Computed values

[PET-OMat-S+D3(BJ) (machine-learned potential)] In3Sb3SeTe8 [Cm]: bulk modulus K = 37 GPa
[PET-OMat-S (machine-learned potential)] AlGa4InN6 [Cm, no. 8]: bulk modulus K = 160 GPa
[PET-OMat-S (machine-learned potential)] Ga3In3P2As4 [Cm, no. 8]: bulk modulus K = 55 GPa
[PET-OMAD-S (machine-learned potential)] InBSb2 [R3m, no. 160]: bulk modulus K = 56 GPa
[PET-OMat-S (machine-learned potential)] ZnCuY [Imm2, no. 44]: bulk modulus K = 69 GPa
[MACE-MPA-0 (machine-learned potential)] NiCoRuSi6 [I4mm, no. 107]: bulk modulus K = 173 GPa
[DFT (PBE)] Pd [Fm-3m, no. 225]: bulk modulus K = 172 GPa [experiment: bulk modulus = 184 GPa (fcc)]
[optB88-vdW] zinc blende TaC: bulk modulus K = 226 GPa [experiment: TaC (Fm-3m): bulk modulus = 344 GPa (room-temperature experiment of Brown et al. 1966)]